First-principles data

Li5Cu2Ni3O10 (space group P-1) was studied in r²SCAN, where its computed band gap equals 0.44 eV. SrZnO2 (space group Pnma) was studied in r2SCAN+rVV10, where its computed band gap equals 2.77 eV. Measurements on SrZnO2 (Pnma) find a band gap of 3.95 eV (nanostructure, optical absorption edge). Zr3AsTe3 (space group P21/m) was studied in r2SCAN+rVV10, where its computed band gap equals 0.00 eV. Within r²SCAN, PdPtBi2 (space group P-3m1) is found to have a computed band gap of 0.00 eV. CaAg2Te2 (space group P-3m1) was studied in G0W0 with spin-orbit coupling, where its computed band gap equals 1.78 eV. Ti6Co7 (space group R-3m) was studied in r²SCAN, where its computed band gap equals 0.00 eV. Within DD-r2SCANH with spin-orbit coupling, PbHfO3 (space group I4/m) is found to have a computed band gap of 4.22 eV. Experiment gives PbHfO3 (perovskite, Pbam) a band gap of 3.4 eV (optical measurement). Y5Mo2O12 (space group C2/m) was studied in r²SCAN, where its computed band gap equals 0.39 eV. Y2AlSi2 (space group Immm) was studied in PBEsol, where its computed band gap equals 0.00 eV. Ca2NbO4Cl (space group Pbcm) was studied in DD-r2SCANH with spin-orbit coupling, where its computed band gap equals 6.99 eV. AgZn2AlSe4 (space group I-4) was studied in HSE06, where its computed band gap equals 2.10 eV. Within GW (G0W0@r2SCAN), chalcopyrite ZnSiP2 (space group I-42d) (start: r²SCAN) is found to have a computed band gap of 2.15 eV. When it is measured, the band gap is 2.2 eV (approximate value). Within r²SCAN, NaCuO (space group I4/mmm) is found to have a computed band gap of 1.68 eV. Within GW (G0W0@r2SCAN), La2O2(O2) (space group C2/m) (start: r²SCAN) is found to have a computed band gap of 5.92 eV. Lu6WO12 (space group R-3) was studied in HSE06, where its computed band gap equals 4.32 eV. Within HSE06, Ag2Cd(CO3)2 (space group R-3) is found to have a computed band gap of 3.03 eV. Within HSEsol, SrZrSe3 (space group Pnma) is found to have a computed band gap of 0.62 eV. Within HSE06, Li2Mo3S4 (space group P1) is found to have a computed band gap of 2.13 eV. In36OsTe18Se17 (space group P3m1) was studied in r2SCAN+rVV10, where its computed band gap equals 0.00 eV. Within r2SCAN+rVV10, CaYO(BO3) (space group Pnma) is found to have a computed band gap of 4.89 eV. Zn3GaO3N (space group P3m1) was studied in HSE06, where its computed band gap equals 2.37 eV. Within HSE06, CsBaI3 (space group Pnma) is found to have a computed band gap of 4.64 eV. Within HSE06, MgZrO3 (space group R3c) is found to have a computed band gap of 6.51 eV. Within r2SCANh, Mg16Ta7NbN24 (space group Pm) is found to have a computed band gap of 4.08 eV.